DFT results

DFT (PBEsol) run on MgAl2SnO6 (space group #155) finished: cell volume per atom = 9.6 Å^3/atom
PET-OMat-S (machine-learned potential) run on AgCu2Br3 (space group I-4m2) finished: Hill shear modulus = 8.27 GPa, Young's modulus (Voigt–Reuss–Hill average) = 23.16 GPa, elastic tensor component C11 = 51.96 GPa, elastic tensor component C12 = 25.17 GPa, elastic tensor component C13 = 36.69 GPa, elastic tensor component C33 = 48.71 GPa
DFT-LDA run on WTa3Se2Te6 (space group #156) (remark: doubtful) finished: DOS within ~0.4 eV of E_F = 0.617 states/eV per atom
vdW-DF-C09 run on ZrSSe, sheet, +1.6% biaxial strain in its plane finished: computed band gap = 0.78 eV
DFT (PBEsol) run on GeWTe3, 2D sheet finished: valence band maximum below the vacuum level = 4.38 eV
PBE0@PBE run on ordered W0.75Mo0.25Se3 (space group #75) finished: computed minimum direct band gap = 1.355 eV
PET-OMat-S (machine-learned potential) run on hcp Tc finished: cell volume per atom = 14.4 Å^3/atom; vs lab value: volume 14.30 Å³/atom (diffraction)
DFT (PBEsol) run on NiMo (space group #187) finished: softest optical mode frequency at q = 0 (negative if unstable) = 159.3 cm^-1